Within hybrid DFT (HSE06), ordered Sn1.5Si1.5Pb [Amm2] is found to have a formation enthalpy of 0.3 eV atom⁻¹.
Within hybrid DFT (HSE06), Ti3Cu2Pd [P4/mmm] (remark: doubtful: it includes the strain energy of another functional's geometry) is found to have a formation enthalpy of -0.1 eV atom⁻¹.
Within DFT-LDA, ordered MoAs0.5P0.5 [Pmn2_1] (remark: doubtful: it includes the strain energy of another functional's geometry) is found to have a formation enthalpy of -0.4 eV atom⁻¹.
Within MACE-MPA-0 (machine-learned potential), LiAgGa2Te4 [I-4] is found to have a formation enthalpy of -0.5 eV atom⁻¹.
Mg3Ga2O6 [R3m] was studied in r²SCAN+D3(BJ)-ATM (remark: doubtful: it includes the strain energy of another functional's geometry), where its formation enthalpy equals -2.5 eV atom⁻¹.
Within hybrid DFT (HSE06), YCuIn [C2/m] (remark: doubtful: it includes the strain energy of another functional's geometry) is found to have a formation enthalpy of -0.4 eV atom⁻¹.
WCu [P4/mmm] was studied in RPA@r²SCAN, where its formation enthalpy equals 0.4 eV atom⁻¹.
ordered Mg0.8Cd0.2O [I4/m] was studied in WC (remark: doubtful: it includes the strain energy of another functional's geometry), where its formation enthalpy equals -2.5 eV atom⁻¹.
Within AM05, Sc4Ta4Sn3Ge [I4mm] (remark: doubtful: it includes the strain energy of another functional's geometry) is found to have a formation enthalpy of -0.4 eV atom⁻¹.
Mg2Pd3Zn [P4/mmm] was studied in MACE-MPA-0 (machine-learned potential) (remark: doubtful: it relaxed to a cell whose proportions differ from the given one's by over 8%), where its formation enthalpy equals -0.7 eV atom⁻¹.
Within RPA@r²SCAN, AgRhS2 [R3m] is found to have a formation enthalpy of -0.4 eV atom⁻¹.
NaZn2AlSe3S [Cm] was studied in MACE-MPA-0 (machine-learned potential), where its formation enthalpy equals -0.9 eV atom⁻¹.
CuAsS [P-3m1] was studied in r²SCAN+SOC, where its formation enthalpy equals -0.2 eV atom⁻¹. In experiments on CuAsS (Pnma), the formation enthalpy is -64.3 kJ/mol (at 298 K, by electromotive force measurements).
La4Ag2O [I4/mmm] was studied in DFT (PBEsol), where its formation enthalpy equals -0.9 eV atom⁻¹.
Within DFT-LDA, K2AgAuTe2 [P-6m2] (remark: doubtful: it includes the strain energy of another functional's geometry) is found to have a formation enthalpy of -0.6 eV atom⁻¹.
Within rVV10, Pt3TeS3Se2 [Cm] is found to have a formation enthalpy of -0.4 eV atom⁻¹.
Within revTPSS, CsRb2AsF6 [R3] (remark: doubtful: it includes the strain energy of another functional's geometry) is found to have a formation enthalpy of -2.5 eV atom⁻¹.
KAuC2 [P4/mmm] was studied in DFT-LDA, where its formation enthalpy equals 0.3 eV atom⁻¹.
V3InC2 [P6_3/mmc] was studied in DFT (PBEsol), where its formation enthalpy equals -0.5 eV atom⁻¹.
Within DFT-LDA, RbCrS2 [R3m] is found to have a formation enthalpy of -1.1 eV atom⁻¹.
Within PET-OMAD-S (machine-learned potential), CuAgIn4Sn4 [Amm2] is found to have a formation enthalpy of 0.0 eV atom⁻¹.
Within hybrid DFT (HSE06), ZrNb5 [Cmmm] (remark: doubtful: it includes the strain energy of another functional's geometry) is found to have a formation enthalpy of 0.1 eV atom⁻¹.
NbPtGe [P6_3mc] was studied in PET-OMAD-S (machine-learned potential), where its formation enthalpy equals -0.5 eV atom⁻¹.
Within DFT (PBEsol), Mg3Ir2RhIn3 [P-62m] is found to have a formation enthalpy of -0.3 eV atom⁻¹.